First-principles data

* Cd1 In4 O8 Zn1 (No. 216), +2% biaxial strain parallel to (110): DFT (PBEsol) calculated minimum direct band gap 1.008 eV
* N3 Nb1 Ta1 V1 (No. 156), uniaxial [1-100] strain of +2%, laterally clamped: DFT-LDA electronic density of states near the Fermi level (within about 0.2 eV) 0.134 states/eV per atom, elastic strain energy 7.444 meV per atom, axial stress under uniaxial loading (tensile positive) 12.25 GPa
* gamma-dinickel orthosilicate: DFT (PBEsol) formation energy from the elements -1.58 eV/atom [experiment: formation enthalpy -1390 kJ/mol (powder, 298.15 K)]
* C2 Si1 W1 (No. 156): DFT (PBEsol) electronic density of states near the Fermi level (within about 0.2 eV) 0.335 states/eV per atom